Calculated properties

Calculations on RuFe$_{3}$Sn$_{4}$ (space group R3, No. 146) with PET-OMat-S (machine-learned potential) yield a mean atomic volume of 17.2 Å³/atom.
With PET-OMat-S (machine-learned potential), we obtain for ordered W$_{0.75}$Mo$_{0.25}$O$_{3}$ (space group P4, No. 75) (-3% (100) biaxial strain) a mean atomic volume of 13.5 Å³/atom.
With GGA-PBE, we obtain for PbSi$_{2}$Ge$_{3}$ (space group C222, No. 21) a mean atomic volume of 25.1 Å³/atom.
Calculations on Ba$_{2}$FeNbO$_{6}$ (space group P4/mmm, No. 123) with GGA-PBEsol (remark: not the ground state) yield a mean atomic volume of 13.0 Å³/atom.
With GGA-PBEsol, we obtain for Co3Ni2Cu3Al8 (space group Pmm2) (at 10 GPa) a mean atomic volume of 11.3 Å³/atom.
Calculations on ordered Zr$_{5}$Al$_{0.5}$Ga$_{0.5}$Sb$_{3}$ (space group P-31m, No. 162) with PET-MAD-S 1.6 (machine-learned potential) yield a mean atomic volume of 21.3 Å³/atom.
Calculations on ordered Mg$_{0.25}$Zn$_{0.75}$O (space group P3m1, No. 156) (-1% uniaxial strain parallel to [0001]) with PET-MAD-S 1.6 (machine-learned potential) yield a mean atomic volume of 11.8 Å³/atom.
Calculations on FeCoNi (space group Imm2, No. 44) (+3% uniaxial strain parallel to [010]) with DFT-LDA yield a mean atomic volume of 10.3 Å³/atom.
With MACE-MPA-0 (machine-learned potential), we obtain for RbFe$_{2}$S$_{3}$ (space group Cmcm, No. 63) a mean atomic volume of 22.1 Å³/atom. Experimentally, RbFe2S3 (Cmcm) has a volume of 23.52 Å³/atom (diffraction).
Calculations on Sc$_{2}$TiSiO$_{7}$ (space group Cm, No. 8) with SevenNet-l3i5 (machine-learned potential) yield a mean atomic volume of 12.6 Å³/atom.
With PET-OMat-S (machine-learned potential), we obtain for FeB-type TiSi (+3% uniaxial strain parallel to [001]) a mean atomic volume of 15.2 Å³/atom.
With AM05, we obtain for CsCl-type LiAu a mean atomic volume of 14.4 Å³/atom.
With r²SCAN, we obtain for ScSbSe3 (space group R3m) (at 8 GPa) a mean atomic volume of 22.2 Å³/atom.
Calculations on Co$_{3}$Fe (space group Pm-3m, No. 221) with SevenNet-0 (machine-learned potential) yield a mean atomic volume of 11.2 Å³/atom.
Calculations on InB$_{2}$N$_{3}$ (space group P6$_{3}$/mcm, No. 193) with rev-vdW-DF2 yield a mean atomic volume of 12.2 Å³/atom.
Calculations on YSc$_{2}$Cr$_{9}$ (space group R-3m, No. 166) with GGA-PBE yield a mean atomic volume of 14.8 Å³/atom.
Calculations on Cs$_{4}$InNbBr$_{12}$ (space group R-3m, No. 166) with optB88-vdW yield a mean atomic volume of 35.4 Å³/atom.
Calculations on LiTaO3 (space group Cmcm) with SevenNet-l3i5+D3(BJ) (machine-learned potential) yield a mean atomic volume of 14.2 Å³/atom. In experiments on LiTaO3 (R3c), the volume is 10.57 Å³/atom (293 K, diffraction).
Calculations on Cu2PbTiO4 (space group I-4m2) (at 5 GPa) with PET-OMat-S (machine-learned potential) yield a mean atomic volume of 12.7 Å³/atom.
Calculations on Ga2AlPAs2 (space group P3m1) (+1% biaxial strain in the (0001) plane) with GFN1-xTB (tight binding) yield a mean atomic volume of 23.1 Å³/atom.
Calculations on Mn$_{6}$GaSn (space group P-6m2, No. 187) (+1.6% uniaxial strain parallel to [0001]) with GGA-PBEsol yield a mean atomic volume of 12.5 Å³/atom.
Calculations on SnGa$_{4}$Se$_{7}$ (space group Pc, No. 7) (-0.5% uniaxial strain parallel to [001]) with GGA-PBEsol yield a mean atomic volume of 26.1 Å³/atom. In the lab, unstrained SnGa4Se7 (Pc) shows a volume of 26.25 Å³/atom (293 K, diffraction).
Calculations on Mo$_{6}$PtAl (space group Pm-3, No. 200) (-3% uniaxial strain parallel to [110]) with EAM (force field) yield a mean atomic volume of 16.0 Å³/atom.
With GGA-PBEsol, we obtain for Cd$_{3}$SnS$_{2}$Te$_{2}$ (space group P4/mmm, No. 123) (at a pressure of 0.5 GPa) a mean atomic volume of 24.4 Å³/atom.